Calculated properties

According to AM05, tetragonal Rb₂SrMgBi₂ [P-4m2, tetragonal] has a formation energy of -0.54 eV/atom.
At the GGA-PBEsol level, Hf3CP2 [Immm] shows a formation energy of -1.12 eV/atom.
At the r²SCAN level, γ-Ge3N4 [Fd-3m] (remark: doubtful) shows a formation energy of -0.06 eV/atom. As measured, Ge3N4 (phase not stated) has a formation enthalpy of -15.1 kcal/mol (298 K).
According to r²SCAN, MgY2Au [P4/mmm] has a formation energy of -0.53 eV/atom.
At the r²SCAN+D3(BJ)-ATM level, monoclinic Li₅VO₅ [C2/m, monoclinic] shows a formation energy of -2.33 eV/atom.
According to N12, hexagonal ZrNi₂Hg₃ [P6/mmm, hexagonal] has a formation energy of 0.21 eV/atom.
At the BEEF-vdW level, Ti2N [P-3m1] shows a formation energy of -1.22 eV/atom. Experimentally, Ti2N (P42/mnm) has a formation enthalpy of -397.4 kJ/mol (handbook value quoted as experimental).
At the r²SCAN level, orthorhombic Ba₃SrAsBiO [Imm2, orthorhombic] shows a formation energy of -1.77 eV/atom.